| crystal | space group | theory | bulk modulus [GPa] | observed |
|---|---|---|---|---|
| PtHfSe₂S₂ | #166 | r2SCAN+D4 | 36 | - |
| NaCl-type LaN | - | r2SCAN+rVV10 | 135 | bulk modulus = 135.5 GPa (powder, high-pressure XRD) |
| KNaSb₂S₄ | #13 | r2SCAN+rVV10 | 25 | - |
| BaAl₂SeI₆ | #1 | r2SCAN+rVV10 | 8 | - |